DFT results

Crystal  Symmetry  Case  Method  Remark  Result  experiment
DyRu2Si2  I4/mmm  -  linear response in r2SCAN  -  electron-phonon coupling constant λ 0.30  -
AlCd<sub>2</sub>AgSe<sub>4</sub>  Pmn2<sub>1</sub>  -  HSE06  -  calculated energy gap 1.90 eV  -
Pd<sub>2</sub>SbTe  P-6m2  -  G0W0@r2SCAN  -  G0W0 quasiparticle lifetime of electrons 2 eV above the Fermi level 6.0 fs; electron λ<sub>inel</sub> (2 eV, G₀W₀) 4.0 nm; electron λ<sub>inel</sub> (5 eV, G₀W₀) 2.1 nm; hot-hole lifetime at 2 eV (G0W0) 8.4 fs; G0W0 hole inelastic mean free path at 2 eV 3.4 nm  -
Co<sub>19</sub>Y<sub>5</sub>P<sub>12</sub>  P-62m  -  r2SCAN  -  average volume per atom 12.5 Å³ per atom  -
Nd<sub>2</sub>CN<sub>3</sub>Cl  Cmmm  -  r2SCAN+rVV10  -  density ρ 5.25 g/cm³; energy above the lowest-energy combination of other phases -48 meV atom⁻¹  -
ordered Mg<sub>0.25</sub>Hg<sub>0.25</sub>Cd<sub>0.5</sub>Se  I-42m  (101) slab  r2SCAN  -  surface formation energy 0.48 J/m2  -
ordered Mg<sub>0.5</sub>Hg<sub>0.5</sub>F<sub>2</sub>  P2<sub>1</sub>/c  -  r2SCAN  -  incompressibility 79 GPa  -
Heusler SnMnCu<sub>2</sub>  -  -  r2SCAN  -  maximum magnetic moment on an individual atom 3.98 Bohr magnetons; magnetic polarization J 0.81 T; magnitude of the spin polarisation P at the Fermi energy 21 %; magnetic energy difference ΔE = E<sub>other</sub> − E<sub>FM</sub> (lowest-energy other order) 102 meV per magnetic atom  ordered moment = 4.1 μB (Heusler, for Mn), saturation moment per atom = 1.03 μB (L2_1)
HoScO3  Pnma  -  r2SCAN  -  BTE-calculated LTC along the a axis at room temperature using r2SCAN 2.85 W m-1 K-1; κ<sub>ph</sub>(300 K) parallel to b from the Peierls–Boltzmann equation at the r²SCAN level 2.94 W m-1 K-1; lattice thermal conductivity κ<sub>L</sub> in the c direction at room temperature from the phonon BTE with the r2SCAN functional 2.86 W m-1 K-1; Λ<sub>50</sub> at room temperature (phonon BTE, r2SCAN) 26.4 nm; mean κ<sub>lat</sub> at room temperature with no phonon–isotope scattering (r2SCAN phonon BTE) 2.89 W m-1 K-1; four-phonon contribution to the total scattering rate of heat-carrying phonons at room temperature (BTE, r2SCAN) 16.3 %  -
Y3InO6  Ia-3  -  TASK  -  calculated energy difference ΔE<sub>g</sub> between the smallest direct and fundamental band gaps in TASK 0.07 eV  -
CuBi<sub>2</sub>Se<sub>3</sub>Cl  C2/m  temperature: 900, bands: hse06, carriers: electrons, doping: 19  AMSET without the carriers' screening of phonons (r2SCAN's bands fitted to HSE06's, with spin-orbit coupling)  -  AMSET-predicted Seebeck coefficient α at 900 K for 10¹⁹ cm⁻³ electron doping -321 uV/K; peak n-type thermoelectric power factor S²σ at 900 K from AMSET 2.4 μW/(cm K²); (S²σ)_max along the best-performing axis (n-type, T = 900 K, AMSET) 5.4 μW/(cm K²); AMSET peak σS² along the most favourable axis divided by σS² along the least favourable axis at equal n-type doping and 900 K 6.4; peak n-type ZT at 900 K with an assumed lattice thermal conductivity 0.20  -
CdLaCsTe<sub>3</sub>  Cmcm  -  r2SCAN+rVV10  -  largest eigenvalue of κ<sub>lat</sub> (r2SCAN, phonon BTE, T = 300 K) 1.33 W m-1 K-1  -
AgReO4  I41/a  -  r2SCAN+rVV10  -  maximum M<sub>2</sub> (longitudinal acoustic mode) 104.27 10⁻¹⁵ s³/kg; maximum Brillouin figure of merit n⁷p²/(ρv) 1753 10⁻⁹ m² s/kg; pressure coefficient of the mean refractive index 33.38 10⁻³ per GPa; max. stress optical coefficient (SOC) 27.33 per TPa  -
filled skutterudite Fe<sub>4</sub>LaSb<sub>12</sub>  -  -  r2SCAN  -  G-modulus 63 GPa; elastic modulus 146 GPa  shear modulus = 57 GPa (skutterudite, 298 K, 99% dense), Young's modulus = 141 GPa (skutterudite, 298 K, 99% dense)
PtSi<sub>3</sub>P<sub>2</sub>  P1  -  r2SCAN  -  TDDFT absorption depth at 30.4 nm 48.8 nm; TDDFT absorption depth at 58.4 nm 20.7 nm; R(30.4 nm) from TDDFT 0.40 %; R(58.4 nm) from TDDFT 14.0 %; optical penetration depth at 30.4 nm divided by that at 58.4 nm 2.4  -
Zn<sub>2</sub>Cu<sub>6</sub>Ge  P-1  -  anisotropic Eliashberg theory in r2SCAN  -  anisotropic Eliashberg T<sub>c</sub> (r2SCAN) 0.0 K  -
In<sub>2</sub>NiBa  Cmcm  -  r2SCAN  -  density ρ 6.82 g/cm³; energy above the lowest-energy combination of other phases 93 meV atom⁻¹; atomisation energy per atom 3.27 eV/atom; N(E<sub>F</sub>) 0.53 per eV per atom  -
Mg2IrCu3  R-3m  -  r2SCAN  -  E<sub>form</sub> -0.21 eV/atom  -
Bi<sub>2</sub>Ge<sub>3</sub>O<sub>9</sub>  P6<sub>3</sub>/m  -  the Bethe-Salpeter equation for an X-ray absorption spectrum (on r2SCAN's bands)  at one of O's 2 sites  X-ray absorption cross section at the first maximum of the oxygen K edge from the Bethe–Salpeter equation 2.30 Mb  -
Cd<sub>2</sub>Au<sub>3</sub>Ba  Pnma  -  r2SCAN  -  density ρ 10.59 g/cm³; energy above the lowest-energy combination of other phases 6 meV atom⁻¹; atomisation energy per atom 2.92 eV/atom; N(E<sub>F</sub>) 0.35 per eV per atom  -
HgSnS3  C2221  -  r2SCAN  -  density ρ 5.05 g/cm³; energy above the lowest-energy combination of other phases 59 meV atom⁻¹; atomisation energy per atom 2.85 eV/atom  -
BaKBO<sub>3</sub>  C2/m  (101) slab  r2SCAN  -  surface formation energy 0.53 J/m2  -
Fe3Co4Ge  P4/mmm  -  OFR2  -  maximum magnetic moment on an individual atom 2.93 Bohr magnetons; magnetic polarization J 1.93 T; magnitude of the spin polarisation P at the Fermi energy 37 %; magnetic energy difference ΔE = E<sub>other</sub> − E<sub>FM</sub> (lowest-energy other order) 135 meV per magnetic atom  -
Mn<sub>2</sub>SiO<sub>4</sub>  Pnma  -  r2SCAN  -  average volume per atom 11.5 Å³ per atom  volume = 11.62 Å³/atom (diffraction)
Y<sub>2</sub>Te<sub>2</sub>Se  Immm  -  HSE06+D3  -  calculated energy gap 0.70 eV  -
V<sub>2</sub>TiO<sub>6</sub>  Pbcn  -  r2SCAN+U  -  density ρ 4.56 g/cm³  -
SnTi<sub>3</sub>O<sub>8</sub>  P2  -  r2SCAN  -  largest eigenvalue of κ<sub>lat</sub> (r2SCAN, phonon BTE, T = 300 K) 9.57 W m-1 K-1  -
Bi4InSe7  R-3m  -  r2SCAN+rVV10  -  calculated energy gap 0.46 eV  -
NaSb3O4Cl2  Amm2  -  AMSET without the carriers' screening of phonons (r2SCAN's bands fitted to HSE06's, with spin-orbit coupling)  -  μ<sub>n</sub> at room temperature from AMSET 19 cm2/V·s; peak n-type thermoelectric power factor S²σ at room temperature from AMSET 1.4 μW/(cm K²); AMSET-predicted Seebeck coefficient α at room temperature for 10¹⁹ cm⁻³ electron doping -217 uV/K; peak n-type ZT at room temperature with an assumed lattice thermal conductivity 0.04; AMSET-calculated n-type mobility at room temperature along the axis with the second-highest mobility 23 cm2/V·s; intrinsic electron–polar-phonon scattering rate at room temperature 129.1 per ps  -
AlNiY<sub>2</sub>Ge<sub>5</sub>  Amm2  -  r2SCAN  -  G-modulus 56 GPa; elastic modulus 139 GPa  -
La<sub>6</sub>P<sub>5</sub>  C2/m  -  r2SCAN  -  E<sub>form</sub> -1.67 eV/atom  -
high-temperature clinoenstatite (MgSiO3)  C2/c  -  DD-r2SCANH  -  calculated energy gap 8.88 eV  MgSiO3 (enstatite, Pbca): band gap = 8.8 eV (300 K, normal-incidence specular reflectance)